Fe2CoNiB4 (Pm) by DFT (LDA) -> net spin moment 0.1 μB/atom
PtNiCu (P3m1) by DFT (PBEsol) -> net spin moment 0.2 μB/atom
B2Ba2CuO6 (No. 166), external pressure of 12 GPa by DFT (PBE) -> net spin moment 0.1 μB/atom
lanthanum praseodymium chloride LaPrCl$_{6}$ (P$\bar{6}$, #174), +2.4% biaxial strain in the (0001) plane, other dimensions held by DFT (PBEsol) -> net spin moment 0.2 μB/atom
Li2FeP2Se6 (P312) by r2SCAN+rVV10 -> net spin moment 0.4 μB/atom
gadolinium silver germanide Gd$_{3}$Ag$_{4}$Ge$_{4}$ (Immm, #71) by PBE+U -> net spin moment 0.0 μB/atom
lead titanium chromium oxide Pb$_{2}$TiCrO$_{6}$ (P4/mmm, #123) by DFT (PBEsol) -> net spin moment 0.2 μB/atom
CaNdZnTaO$_{6}$ (F$\bar{4}$3m, #216) by LAK -> net spin moment 0.3 μB/atom
B2 CoFe (Pm$\bar{3}$m, #221) by AM05 -> net spin moment 2.2 μB/atom; vs measured: saturation moment per atom 2.5 μB (0 K)
LiNiO$_{2}$ (lithium nickelate) (C2/m, #12), at 10 GPa by LAK -> net spin moment 0.2 μB/atom
Ni4SnGeO8 (F-43m) by PBE+U -> net spin moment 0.0 μB/atom
ReFeAs (P-62m) by DFT (r2SCAN) -> net spin moment 0.3 μB/atom
Mn-Fe-Ni compound Mn$_{2}$FeNi$_{9}$ (Cmmm, #65), -2% biaxial strain in the (001) plane by DFT (PBEsol) -> net spin moment 1.2 μB/atom
FeCoB (Ima2) by DFT (LDA) -> net spin moment 0.9 μB/atom
CrTaTe4 (P2/m), spins ferromagnetic by hybrid DFT (HSE06) -> net spin moment 0.5 μB/atom
Li2Ni2TiO5 (C2) by DFT (r2SCAN) -> net spin moment 0.0 μB/atom
MoFePtNi (P4mm) by DFT (PBEsol) -> net spin moment 0.8 μB/atom
ruthenium nickel silicide RuNiSi (F$\bar{4}$3m, #216), on the lattice of CoNiSi by DFT (PBE) -> net spin moment 0.0 μB/atom
Co-Cu-Al compound Co$_{2}$CuAl$_{2}$ (I4/mmm, #139) by LAK -> net spin moment 0.6 μB/atom
Ca-Mn-Pb compound CaMnPb$_{2}$ (I$\bar{4}$m2, #119), +2% biaxial strain in the (001) plane by DFT (LDA) -> net spin moment 0.0 μB/atom
cubic SrVO$_{3}$, -1.5% biaxial strain in the (110) plane by DFT (LDA) (remark: doubtful) -> net spin moment 0.0 μB/atom
hafnium titanium vanadium nitride HfTi$_{2}$VN$_{4}$ (P2/m, #10), on the lattice of HfTi2NbN4 by AM05 -> net spin moment 0.1 μB/atom
lead zinc vanadium oxide Pb$_{3}$ZnV$_{2}$O$_{9}$ (P$\bar{3}$m1, #164) by DFT (r2SCAN) -> net spin moment 0.0 μB/atom
FeCoPtNi (Pmmm), +1.6% biaxial strain in the (001) plane, other dimensions held by DFT (PBE) -> net spin moment 1.4 μB/atom; vs measured: unstrained Fe0.25Co0.25Ni0.25Pt0.25 (alloy, Fm-3m): saturation moment per atom 1.456 μB (50 K, isothermal magnetization curve)